We ran MACE-MPA-0 (machine-learned potential) on 312 MAX phase Ti$_3$C$_2$Ge (under biaxial strain of -1.5% in the (0001) plane) and found that its cell volume per atom is 12.1 Å3/atom.

Experiment gives unstrained CdTe (F-43m) a volume of 34.01 Å³/atom (diffraction). When B1 CdTe (under biaxial strain of +1% in the (001) plane) is calculated with r²SCAN, the cell volume per atom is 28.6 Å3/atom.

We ran PBEsol on tetragonal Pb$_2$HfSnO$_6$ in P4/mmm, tetragonal (under 4 GPa) and found that its cell volume per atom is 13.4 Å3/atom.

We ran PBEsol on monoclinic Ga$_5$InN$_6$ in Cm, monoclinic and found that its cell volume per atom is 12.0 Å3/atom.

We ran PET-OMat-S (machine-learned potential) on Sn3Si5 in Cmm2 (+2% uniaxial strain along [100]) and found that its cell volume per atom is 25.9 Å3/atom.

We ran PBE on trigonal Sc$_2$InGaN$_4$ in P3m1, trigonal (P3m1 ordered phase, 40% dissimilar pairs) and found that its cell volume per atom is 14.3 Å3/atom.

Measurements on BiTe (P-3m1) find a volume of 33.89 Å³/atom (diffraction). We ran GFN1-xTB (tight binding) on hexagonal BiTe in P6$_3$/mmc, hexagonal (starting model isostructural with NiAs) and found that its cell volume per atom is 29.4 Å3/atom.

When rhombohedral Pb$_2$NCl in R$\bar{3}$m, rhombohedral is calculated with r²SCAN, the cell volume per atom is 22.3 Å3/atom.

We ran MACE-MPA-0+D3(BJ) (machine-learned potential) on tetragonal Cs$_2$RbI$_3$ in I4/mmm, tetragonal (uniaxial [001] strain of +3%) and found that its cell volume per atom is 54.6 Å3/atom.

Experiment gives Al2O3 (R-3c) a volume of 8.47 Å³/atom (diffraction). When orthorhombic Al$_2$O$_3$ in Cmc2$_1$, orthorhombic is calculated with MACE-MPA-0+D3(BJ) (machine-learned potential), the cell volume per atom is 13.5 Å3/atom.

When GeC2O6 in C222 is calculated with SevenNet-0 (machine-learned potential), the cell volume per atom is 10.7 Å3/atom.

When tetragonal CuSnO$_2$ in P4mm, tetragonal is calculated with LDA, the cell volume per atom is 14.6 Å3/atom.